Simulation summary

TaNb3P4 [Cc] (Cc order with 38% unlike pairs) was studied in r2SCAN meta-GGA (remark: doubtful: it includes the strain energy of another functional's geometry), where its formation enthalpy equals -1.07 eV/atom.

Within MACE-MPA-0 (machine-learned potential), monoclinic yttrium tantalate [P21] is found to have a formation enthalpy of -3.35 eV/atom. In the lab, YTaO4 (M' monoclinic, P2/c) shows a formation enthalpy of -2067 kJ/mol (powder, 298 K, oxide melt solution calorimetry with literature oxide enthalpies).

rhombohedral Mn2NiAuAs2 [R3m] was studied in PET-OMat-S (machine-learned potential), where its formation enthalpy equals -0.06 eV/atom.

Within r2SCAN meta-GGA, orthorhombic Ta2NbVO10 [Pmm2] is found to have a formation enthalpy of -2.78 eV/atom.

A freestanding sheet of cadmium oxide was studied in DFT (PBE), where its formation enthalpy equals -0.72 eV/atom.

orthorhombic PdNi6AuIn4 [Pmm2] was studied in PET-OMat-S (machine-learned potential), where its formation enthalpy equals -0.07 eV/atom.

Within PET-MAD-S 1.6 (machine-learned potential), In2AlNAs2 [P3m1] is found to have a formation enthalpy of -0.32 eV/atom.

monoclinic PdNi3GeSi3 [Pm] was studied in DFT (PBEsol), where its formation enthalpy equals -0.53 eV/atom.

hexagonal ordered W0.5Mo0.5S2 [P-6m2] was studied in DFT-LDA (remark: doubtful: it includes the strain energy of another functional's geometry), where its formation enthalpy equals -1.07 eV/atom.

cubic perovskite calcium ruthenium trioxide was studied in DFT (PBEsol), where its formation enthalpy equals -1.75 eV/atom.

tetragonal Ba3O2Se [I4/mmm] was studied in SevenNet-0 (machine-learned potential), where its formation enthalpy equals -2.21 eV/atom.

Within r2SCAN meta-GGA, trigonal Au7Ag3Sn2Bi3 [P3m1] (remark: doubtful: it includes the strain energy of another functional's geometry) is found to have a formation enthalpy of 0.06 eV/atom.

tetragonal titanium orthosilicate [I41md] was studied in DFT (PBEsol), where its formation enthalpy equals -2.91 eV/atom.

Within DFT (PBEsol), orthorhombic RuIr2VO8 [Cmm2] is found to have a formation enthalpy of -1.34 eV/atom.

Within DFT (PBEsol), a sheet of CdI2 is found to have a formation enthalpy of -0.76 eV/atom.

Within DFT (PBEsol), cubic lead nickel tungstate [Fm-3m] is found to have a formation enthalpy of -1.52 eV/atom.

1T-tantalum disulfide [P-3m1] was studied in PBE+D3(BJ), where its formation enthalpy equals -1.15 eV/atom. In the lab, TaS2 (phase not stated) shows a formation enthalpy of -354 kJ/mol, or -1.223 eV/atom (298.15 K).

Within PET-OMat-S (machine-learned potential), monoclinic NbMo2CrN4 [P2/m] is found to have a formation enthalpy of -0.58 eV/atom.

Within DFT-LDA, cubic germanium nitride [I-43d] (remark: doubtful: it includes the strain energy of another functional's geometry) is found to have a formation enthalpy of -0.41 eV/atom. When Ge3N4 (phase not stated) is measured, the formation enthalpy is -0.101 eV/atom (298 K).

SnSi2Ge3 [P3m1] was studied in r2SCAN meta-GGA (remark: doubtful: it includes the strain energy of another functional's geometry), where its formation enthalpy equals 0.08 eV/atom.

Within DFT (PBEsol), Cu2Mn2PAs [P4mm] is found to have a formation enthalpy of -0.17 eV/atom.

rhombohedral Al2Se2Te [R3m] was studied in DFT-LDA (remark: doubtful: it includes the strain energy of another functional's geometry), where its formation enthalpy equals -0.66 eV/atom.

Within DFT-LDA, tetragonal Sr2SnTiO6 [P4/mmm] is found to have a formation enthalpy of -3.09 eV/atom.

ZrTe2O8 [P-3m1] was studied in DFT (PBE) (remark: doubtful: it includes the strain energy of another functional's geometry), where its formation enthalpy equals -1.21 eV/atom.